Calculated properties

We ran PBE0@PBE on SnCdGe2N4 in #8 and found that its theoretical energy gap is 1.4 eV.
We ran DFT-PBE on TaMo3As4 in #187 (uniaxial [0001] strain of -1%) and found that its average Poisson strain is 0.401 %.
We ran DFT-PBE on C15 NaAu2 and found that its density ρ is 11.08 g/cm^3.
We ran DFT-PBEsol on Sr2HfTiO6 in #38 (-1.5% (001) biaxial strain) and found that its volume is 13 Å3/atom.
When Fe2GaB2 in #194 is calculated with DFT-PBE, the volume is 10 Å3/atom.
When ordered Si1.5Ge0.5C in #156 (at 1.5 GPa) is calculated with DFT-PBEsol, the volume is 13 Å3/atom.
We ran PBE+D4 on a 2D slab of AlPN2 (biaxial strain ε∥ = +0.8%) and found that its CBM depth below vacuum is 4.3 eV.
We ran MACE-MPA-0 (machine-learned potential) on AlGa5N6 in Cm and found that its Debye temperature derived from elastic moduli is 628.5 K.
When ordered W0.25Mo0.75 in #51 is calculated with DFT-PBEsol, the electronic DOS in a window of about ±0.2 eV centered on the Fermi energy is 0.577 states/eV per atom.
We ran MACE-MPA-0 (machine-learned potential) on CdMn2Te3 in #156 (uniaxial [0001] strain of -1%) and found that its strain energy is 0.269 meV atom⁻¹ and its tension-positive uniaxial stress is -0.319 GPa.
We ran DFT-PBE on La3Ge7 in Cmmm and found that its electronic DOS in a window of about ±0.2 eV centered on the Fermi energy is 0.480 states/eV per atom.
As measured, unstrained TiO2 (rutile, P42/mnm) has a highest zone-centre phonon of 826 cm⁻¹ (single crystal, B2g mode). When α-PbO2-type titania (uniaxial [001] strain of +0.5%) is calculated with DFT-r2SCAN (remark: without LO-TO splitting), the highest phonon wavenumber at q = 0 (without LO–TO splitting) is 821 1/cm.
We ran MACE-MPA-0 (machine-learned potential) on SrSnTi2O6 in #99 (remark: doubtful: it relaxed to a cell whose proportions differ from the given one's by over 8%) and found that its volume is 14 Å3/atom.
When BiSbNi2O6 in R3 is calculated with PBE+U, the largest on-site spin moment is 1.780 μ_B.
When In2Ga3AuSb6 in P3m1 is calculated with DFT-HSE06, the theoretical energy gap is 0.0 eV.
When a 2D slab of SnGeSeTe (uniaxial Δa/a0 = -0.8%, with a the shortest lattice vector) is calculated with rSCAN (remark: doubtful), the CBM depth below vacuum is 3.4 eV.
We ran PBE+D3(BJ) on Mg2ZnO3 in Pmmm (at 3 GPa) and found that its theoretical direct gap Eg,dir is 2.794 eV.
When Zr3Se4Te2 in #12 (at 1.5 GPa) is calculated with DFT-PBE, the volume is 27 Å3/atom.
When cubic lithium bismuthide is calculated with DFT-r2SCAN (remark: without LO-TO splitting), the highest phonon wavenumber at q = 0 (without LO–TO splitting) is 314 1/cm.
Measurements on LaScO3 (Pnma) find a volume of 13.31 Å³/atom (diffraction). When LaScO3 (lanthanum scandate) in #156 is calculated with RPBE, the volume is 15 Å3/atom.
When Ba2ScNbO6 in #123 (uniaxial [110] strain of +3%) is calculated with revTPSS (remark: doubtful), the electron effective mass m* is 0.43 m_e.
When Fe2PtNi in #47 (+4.5% (010) biaxial strain) is calculated with PET-OMat-S (machine-learned potential), the volume is 13 Å3/atom.
When ordered Hf0.5Zr0.5Se2 in #7 (+1% (010) biaxial strain) is calculated with DFT-PBE, the unit cell dimension a is 6.482 angstrom, the b is 6.679 angstrom, the unit cell dimension c is 6.548 angstrom, the density ρ is 6.861 g/cm^3, the nearest-neighbor distance averaged over all atoms is 2.658 angstrom and the shortest bond length from Zr to its first coordination sphere is 2.604 angstrom.
When Ba2ZrSnO6 in #123 (uniaxial [001] strain of -2%) is calculated with DFT-PBEsol, the electron effective mass m* is 0.32 m_e.